DFT results

| Crystal | Symmetry | System | Theory | Cell volume per atom [Å³ per atom] | observed |
|---|---|---|---|---|---|
| hcp copper | P6$_3$/mmc, No. 194 | - | GFN1-xTB (tight binding) | 14.0 | Cu (Fm-3m): volume 11.49 Å³/atom (180 K, diffraction) |
| ScInN2 | P4/mmm | -1.5% uniaxial strain along [001] | PBE | 12.3 | - |